DFT results

At the PBE level, Na2TaBiO6 in P4/mmm, No. 123 (uniaxial [100] strain of -2%) shows a volume of 13.4 Å³/atom.
According to PET-OMAD-S (machine-learned potential), HfZrNb2O8 in P2/m (-1.5% uniaxial strain along [010]) has a strain energy Es of 1.475 meV atom⁻¹ and a uniaxial normal stress (compression negative) of -3.121 GPa.
At the PBE level, ZrVN2 in Imm2, No. 44 shows an electronic DOS in a window of about ±0.2 eV centered on the Fermi energy of 0.538 states/eV per atom, a ⟨vF⟩ of 1.998 10⁵ m/s, a DOS spin polarization near EF of -20.38 % and a maximum spin magnetic moment on a single atom of 0.430 μB.
According to Buckingham (force field), anatase (TiO2) ((001) plane strained biaxially by +2%) (remark: without LO-TO splitting) has a maximum zone-center phonon frequency (no LO-TO splitting) of 746 1/cm. When unstrained TiO2 (anatase, I41/amd) is measured, the highest zone-centre phonon is 639 cm⁻¹ (powder, Raman).
At the GLLB-SC level, KGaSe2 in I-42d, No. 122 (biaxially strained by +2.4% in the (001) plane, cell otherwise fixed) shows a computed minimum direct band gap of 3.066 eV.
At the PBE level, PtS in P4_2/mmc, No. 131 shows a computed band gap of 0.36 eV. Experimentally, it has an optical gap of 0.8 eV (tetragonal, B17, polycrystal).
According to PBEsol, Zr4CrN5 in I4/m, No. 87 has a formation energy of -1.63 eV/atom.
According to GFN1-xTB (tight binding), B3P2As in I-4m2, No. 119 (uniaxial [100] strain of +0.5%) has a conduction-band effective mass of 0.43 m_e.